crystal & symmetry & case & functional & volume [Å³ per atom] & experimental value \\
\hline
ZrGe (zirconium monogermanide) & Fm$\bar{3}$m, #225 & - & PET-MAD-S 1.6 (machine-learned potential) & 20.4 & - \\
Ga5AlP6 & P3m1 & +1% biaxial strain in the (0001) plane & GFN1-xTB (tight binding) & 22.7 & - \\
LaMnCo & Imma, #74 & -3% biaxial strain in the (001) plane & PBE & 17.0 & - \\
ordered Sc$_{0.5}$Al$_{0.5}$N & P3m1, #156 & at 3 GPa & PBE & 12.3 & - \\
Al$_{2}$NP & R3m, #160 & - & PBEsol & 14.9 & - \\
AgHg & Pm$\bar{3}$m, #221 & - & PBEsol & 18.8 & - \\
SrMoO$_{2}$S & P4/mmm, #123 & - & PBEsol & 15.3 & - \\
Li$_{2}$TaNbS$_{6}$ & R3, #146 & - & PBE & 19.5 & - \\
RbLiPb$_{2}$Cl$_{6}$ & P4/mmm, #123 & at 3 GPa & RPBE & 34.4 & - \\
TiGeO$_{4}$ & Cmmm, #65 & at 5 GPa & rigid-ion Morse (force field) & 9.7 & - \\
Mg2PdZn & P4/mmm & - & PBEsol & 16.3 & - \\
MoB & I41/amd & - & revTPSS & 10.2 & volume = 10.23 Å³/atom (diffraction) \\